When AlGa₃O₆ [R3] (start: r²SCAN) is calculated with G₀W₀@r²SCAN, the min. Eg^dir (G0W0, r2SCAN start) is 6.21 eV and the energy difference between the lowest direct and fundamental quasiparticle gaps (G₀W₀, r²SCAN starting point) is 0.20 eV. Experiment gives Al0.5Ga1.5O3 (alloy, monoclinic beta, C2/m) a band gap of 5.15 eV (film, XPS energy loss onset).
When BPSe2S2 [C2] is calculated with G₀W₀@r²SCAN, the min. Eg^dir (G0W0, r2SCAN start) is 3.25 eV and the energy difference between the lowest direct and fundamental quasiparticle gaps (G₀W₀, r²SCAN starting point) is 0.15 eV.
When Sc₂KF₇ [Cmmm] is calculated with G₀W₀@r²SCAN, the min. Eg^dir (G0W0, r2SCAN start) is 10.99 eV and the energy difference between the lowest direct and fundamental quasiparticle gaps (G₀W₀, r²SCAN starting point) is 0.05 eV.
When cubic perovskite MgCsF₃ is calculated with G₀W₀@r²SCAN, the min. Eg^dir (G0W0, r2SCAN start) is 11.41 eV and the energy difference between the lowest direct and fundamental quasiparticle gaps (G₀W₀, r²SCAN starting point) is 0.00 eV.
When Al₂BAs₃O₁₂ [C2] is calculated with G₀W₀@r²SCAN, the min. Eg^dir (G0W0, r2SCAN start) is 7.84 eV and the energy difference between the lowest direct and fundamental quasiparticle gaps (G₀W₀, r²SCAN starting point) is 0.08 eV.
We ran G₀W₀@r²SCAN on TaLi₃O₄ [I4̄3m] and found that its min. Eg^dir (G0W0, r2SCAN start) is 7.15 eV and its energy difference between the lowest direct and fundamental quasiparticle gaps (G₀W₀, r²SCAN starting point) is 0.00 eV. Experiment gives TaLi3O4 (alloy, Fm-3m) a smallest direct gap of 4.95 eV (diffuse reflectance).
We ran G₀W₀@r²SCAN on Na2(NO3)I [P2/c] and found that its min. Eg^dir (G0W0, r2SCAN start) is 6.01 eV and its energy difference between the lowest direct and fundamental quasiparticle gaps (G₀W₀, r²SCAN starting point) is 0.09 eV.
We ran G₀W₀@r²SCAN on Zn₃AsI₃ [Amm2] (start: r²SCAN) and found that its min. Eg^dir (G0W0, r2SCAN start) is 2.64 eV and its energy difference between the lowest direct and fundamental quasiparticle gaps (G₀W₀, r²SCAN starting point) is 0.00 eV.
When Ca2(CN2)Cl2 [C2/m] is calculated with G₀W₀@r²SCAN, the min. Eg^dir (G0W0, r2SCAN start) is 7.63 eV and the energy difference between the lowest direct and fundamental quasiparticle gaps (G₀W₀, r²SCAN starting point) is 0.47 eV.
We ran G₀W₀@r²SCAN on TiYNaO₄ [P4̄2₁m] and found that its min. Eg^dir (G0W0, r2SCAN start) is 4.99 eV and its energy difference between the lowest direct and fundamental quasiparticle gaps (G₀W₀, r²SCAN starting point) is 0.00 eV.
We ran G₀W₀@r²SCAN on KCdP [P63/mmc] (start: r²SCAN) and found that its min. Eg^dir (G0W0, r2SCAN start) is 1.11 eV and its energy difference between the lowest direct and fundamental quasiparticle gaps (G₀W₀, r²SCAN starting point) is 0.00 eV.
We ran G₀W₀@r²SCAN on Al₃ScC₃ [P6₃/mmc] (start: r²SCAN) and found that its min. Eg^dir (G0W0, r2SCAN start) is 2.46 eV and its energy difference between the lowest direct and fundamental quasiparticle gaps (G₀W₀, r²SCAN starting point) is 1.48 eV.
When LiSiBO₄ [I4̄] is calculated with G₀W₀@r²SCAN, the min. Eg^dir (G0W0, r2SCAN start) is 10.83 eV and the energy difference between the lowest direct and fundamental quasiparticle gaps (G₀W₀, r²SCAN starting point) is 0.55 eV.
We ran G₀W₀@r²SCAN on LiAlO2 [P-3m1] and found that its min. Eg^dir (G0W0, r2SCAN start) is 9.88 eV and its energy difference between the lowest direct and fundamental quasiparticle gaps (G₀W₀, r²SCAN starting point) is 0.00 eV.
When perovskite MgKF₃ [Pm3̄m] is calculated with G₀W₀@r²SCAN, the min. Eg^dir (G0W0, r2SCAN start) is 12.75 eV and the energy difference between the lowest direct and fundamental quasiparticle gaps (G₀W₀, r²SCAN starting point) is 0.33 eV.
When β-Y₂Si₂O₇ [C2/m] is calculated with G₀W₀@r²SCAN, the min. Eg^dir (G0W0, r2SCAN start) is 7.64 eV and the energy difference between the lowest direct and fundamental quasiparticle gaps (G₀W₀, r²SCAN starting point) is 0.00 eV.